We ran DFT-PBEsol on Ti6AlSb2 (space group P-62m) (remark: doubtful) and found that its ab-plane electron-phonon resistivity at 300 K is 120.9 μΩ cm, its c-axis resistivity due to electron-phonon scattering at 300 K is 28.73 μΩ cm, its total EPC strength λ is 0.186 and its electronic mean free path at T = 300 K is 5.934 nm.

We ran DFT-r2SCAN on Mo3Rh2Cu3 (space group P-4m2) and found that its ab-plane electron-phonon resistivity at 300 K is 32.07 μΩ cm, its c-axis resistivity due to electron-phonon scattering at 300 K is 34.78 μΩ cm, its total EPC strength λ is 0.541 and its electronic mean free path at T = 300 K is 3.788 nm.

We ran DFT-r2SCAN on VMo2 (space group I4/mmm) and found that its ab-plane electron-phonon resistivity at 300 K is 4.698 μΩ cm, its c-axis resistivity due to electron-phonon scattering at 300 K is 5.081 μΩ cm, its total EPC strength λ is 0.236 and its electronic mean free path at T = 300 K is 17.65 nm.

When HfNbZn6 (space group P4/mmm) is calculated with DFT-r2SCAN, the ab-plane electron-phonon resistivity at 300 K is 25.43 μΩ cm, the c-axis resistivity due to electron-phonon scattering at 300 K is 32.07 μΩ cm, the total EPC strength λ is 0.390 and the electronic mean free path at T = 300 K is 6.293 nm.

We ran DFT-r2SCAN on BaZn (space group P4/mmm) and found that its ab-plane electron-phonon resistivity at 300 K is 27.07 μΩ cm, its c-axis resistivity due to electron-phonon scattering at 300 K is 27.07 μΩ cm, its total EPC strength λ is 0.564 and its electronic mean free path at T = 300 K is 5.311 nm.

When ordered CaMg1.5Zn0.5 (space group R-3m) is calculated with DFT-r2SCAN, the ab-plane electron-phonon resistivity at 300 K is 14.85 μΩ cm, the c-axis resistivity due to electron-phonon scattering at 300 K is 13.57 μΩ cm, the total EPC strength λ is 0.400 and the electronic mean free path at T = 300 K is 9.661 nm.

When ordered Hf0.5Zr0.5Zn (space group P4/mmm) is calculated with DFT-PBEsol (remark: doubtful), the ab-plane electron-phonon resistivity at 300 K is 24.20 μΩ cm, the c-axis resistivity due to electron-phonon scattering at 300 K is 26.16 μΩ cm, the total EPC strength λ is 0.080 and the electronic mean free path at T = 300 K is 21.31 nm.

We ran DFT-PBEsol on CoPtSi4 (space group P4/mmm) (at 3 GPa) and found that its ab-plane electron-phonon resistivity at 300 K is 12.30 μΩ cm, its c-axis resistivity due to electron-phonon scattering at 300 K is 17.27 μΩ cm, its total EPC strength λ is 0.329 and its electronic mean free path at T = 300 K is 12.99 nm.

When CaLaSe2 (space group P4/mmm) is calculated with DFT-r2SCAN, the ab-plane electron-phonon resistivity at 300 K is 17.97 μΩ cm, the c-axis resistivity due to electron-phonon scattering at 300 K is 18.61 μΩ cm, the total EPC strength λ is 0.226 and the electronic mean free path at T = 300 K is 11.72 nm.

When PtNi2Si (space group I4/mcm) is calculated with DFT-r2SCAN, the ab-plane electron-phonon resistivity at 300 K is 14.35 μΩ cm, the c-axis resistivity due to electron-phonon scattering at 300 K is 25.82 μΩ cm, the total EPC strength λ is 0.091 and the electronic mean free path at T = 300 K is 16.90 nm.

We ran DFT-r2SCAN on Ti2TaPd (space group P4/mmm) and found that its ab-plane electron-phonon resistivity at 300 K is 18.07 μΩ cm, its c-axis resistivity due to electron-phonon scattering at 300 K is 41.45 μΩ cm, its total EPC strength λ is 0.540 and its electronic mean free path at T = 300 K is 4.114 nm.

We ran DFT-r2SCAN on La2AuSi3 (space group P-6m2) and found that its ab-plane electron-phonon resistivity at 300 K is 35.11 μΩ cm, its c-axis resistivity due to electron-phonon scattering at 300 K is 232.8 μΩ cm and its electronic mean free path at T = 300 K is 3.855 nm.

We ran DFT-r2SCAN on La4GeP (space group P4/mmm) and found that its ab-plane electron-phonon resistivity at 300 K is 33.32 μΩ cm, its c-axis resistivity due to electron-phonon scattering at 300 K is 33.80 μΩ cm, its total EPC strength λ is 0.260 and its electronic mean free path at T = 300 K is 7.032 nm.

We ran DFT-r2SCAN on CaNi4AsP2 (space group P4/mmm) and found that its ab-plane electron-phonon resistivity at 300 K is 20.62 μΩ cm, its c-axis resistivity due to electron-phonon scattering at 300 K is 26.29 μΩ cm, its total EPC strength λ is 0.377 and its electronic mean free path at T = 300 K is 5.305 nm.

When hexagonal TiB2 is calculated with DFT-r2SCAN (remark: doubtful: two programs disagree under PBEsol), the ab-plane electron-phonon resistivity at 300 K is 6.275 μΩ cm and the c-axis resistivity due to electron-phonon scattering at 300 K is 7.924 μΩ cm. Experiment gives it a resistivity of 6.7 μΩ cm (single crystal, 298 K, 16.5 and 90 deg to growth axis) and a resistivity of 6.5 μΩ cm (single crystal, along c, 293 K).

When Ti4CuAg (space group P4/mmm) is calculated with DFT-r2SCAN, the ab-plane electron-phonon resistivity at 300 K is 38.28 μΩ cm, the c-axis resistivity due to electron-phonon scattering at 300 K is 47.90 μΩ cm, the total EPC strength λ is 0.338 and the electronic mean free path at T = 300 K is 5.246 nm.

When Mg3ZrIr4 (space group P4/mmm) (on the lattice of Mg3TaIr4) is calculated with DFT-r2SCAN, the ab-plane electron-phonon resistivity at 300 K is 4.396 μΩ cm, the c-axis resistivity due to electron-phonon scattering at 300 K is 3.700 μΩ cm, the total EPC strength λ is 0.146 and the electronic mean free path at T = 300 K is 28.19 nm.

We ran DFT-r2SCAN on TaNi3Al2 (space group P4/mmm) and found that its ab-plane electron-phonon resistivity at 300 K is 12.16 μΩ cm, its c-axis resistivity due to electron-phonon scattering at 300 K is 16.59 μΩ cm and its electronic mean free path at T = 300 K is 7.669 nm.

We ran DFT-r2SCAN on Ni2CuSn (space group I4/mmm) and found that its ab-plane electron-phonon resistivity at 300 K is 9.145 μΩ cm, its c-axis resistivity due to electron-phonon scattering at 300 K is 6.058 μΩ cm, its total EPC strength λ is 0.274 and its electronic mean free path at T = 300 K is 12.19 nm.

We ran DFT-r2SCAN on NiCu2Al4 (space group I4/mmm) and found that its ab-plane electron-phonon resistivity at 300 K is 6.314 μΩ cm, its c-axis resistivity due to electron-phonon scattering at 300 K is 5.835 μΩ cm, its total EPC strength λ is 0.239 and its electronic mean free path at T = 300 K is 21.27 nm.

We ran DFT-PBEsol on Ti3ZrC2As2 (space group P3m1) (on the lattice of Ti3TaC2As2) and found that its ab-plane electron-phonon resistivity at 300 K is 39.95 μΩ cm, its c-axis resistivity due to electron-phonon scattering at 300 K is 27.32 μΩ cm, its total EPC strength λ is 0.562 and its electronic mean free path at T = 300 K is 3.982 nm.

We ran DFT-r2SCAN on Ti4C2SnP (space group P-6m2) and found that its ab-plane electron-phonon resistivity at 300 K is 15.22 μΩ cm, its c-axis resistivity due to electron-phonon scattering at 300 K is 50.80 μΩ cm, its total EPC strength λ is 0.178 and its electronic mean free path at T = 300 K is 12.56 nm.

When BaSrAg (space group I4mm) is calculated with DFT-r2SCAN, the ab-plane electron-phonon resistivity at 300 K is 41.07 μΩ cm, the c-axis resistivity due to electron-phonon scattering at 300 K is 37.81 μΩ cm, the total EPC strength λ is 0.427 and the electronic mean free path at T = 300 K is 5.768 nm.

When ScPd2Mg2 (space group P-3m1) is calculated with DFT-r2SCAN, the ab-plane electron-phonon resistivity at 300 K is 14.89 μΩ cm, the c-axis resistivity due to electron-phonon scattering at 300 K is 14.28 μΩ cm, the total EPC strength λ is 0.323 and the electronic mean free path at T = 300 K is 8.975 nm.

We ran DFT-r2SCAN on BaHfAu2Ga2 (space group P-6m2) and found that its ab-plane electron-phonon resistivity at 300 K is 43.99 μΩ cm, its c-axis resistivity due to electron-phonon scattering at 300 K is 145.7 μΩ cm, its total EPC strength λ is 0.385 and its electronic mean free path at T = 300 K is 5.154 nm.

When Ag2Cu (space group P6_3/mmc) (on the lattice of Pt2Cu) is calculated with DFT-PBEsol, the ab-plane electron-phonon resistivity at 300 K is 1.985 μΩ cm, the c-axis resistivity due to electron-phonon scattering at 300 K is 2.048 μΩ cm, the total EPC strength λ is 0.140 and the electronic mean free path at T = 300 K is 40.68 nm.

When Ta3Mo2Rh (space group P4/mmm) is calculated with DFT-r2SCAN, the ab-plane electron-phonon resistivity at 300 K is 23.22 μΩ cm, the c-axis resistivity due to electron-phonon scattering at 300 K is 35.13 μΩ cm, the total EPC strength λ is 0.513 and the electronic mean free path at T = 300 K is 7.422 nm.

When Nb2W3Al (space group R-3m) (on the lattice of Nb2V3Al) is calculated with DFT-r2SCAN, the ab-plane electron-phonon resistivity at 300 K is 13.22 μΩ cm, the c-axis resistivity due to electron-phonon scattering at 300 K is 15.45 μΩ cm, the total EPC strength λ is 0.281 and the electronic mean free path at T = 300 K is 9.756 nm.

We ran DFT-PBEsol on Ba2SrNa (space group P4mm) (remark: doubtful) and found that its ab-plane electron-phonon resistivity at 300 K is 72.18 μΩ cm, its c-axis resistivity due to electron-phonon scattering at 300 K is 138.8 μΩ cm, its total EPC strength λ is 0.365 and its electronic mean free path at T = 300 K is 5.037 nm.

We ran DFT-PBEsol on AgIn2 (space group P4/mmm) and found that its ab-plane electron-phonon resistivity at 300 K is 9.726 μΩ cm, its c-axis resistivity due to electron-phonon scattering at 300 K is 10.65 μΩ cm, its total EPC strength λ is 0.452 and its electronic mean free path at T = 300 K is 11.73 nm.

We ran DFT-r2SCAN on rhombohedral CaC6 and found that its ab-plane electron-phonon resistivity at 300 K is 13.23 μΩ cm, its c-axis resistivity due to electron-phonon scattering at 300 K is 59.04 μΩ cm, its total EPC strength λ is 0.847 and its electronic mean free path at T = 300 K is 7.565 nm. In the lab, it shows a resistivity of 46 μΩ cm (in the basal plane, 300 K, dc four-probe) and an electron–phonon coupling constant of 0.7 (specific heat).

We ran DFT-PBEsol on Ag3Cu (space group P4/mmm) and found that its ab-plane electron-phonon resistivity at 300 K is 2.177 μΩ cm, its c-axis resistivity due to electron-phonon scattering at 300 K is 2.253 μΩ cm, its total EPC strength λ is 0.144 and its electronic mean free path at T = 300 K is 40.08 nm.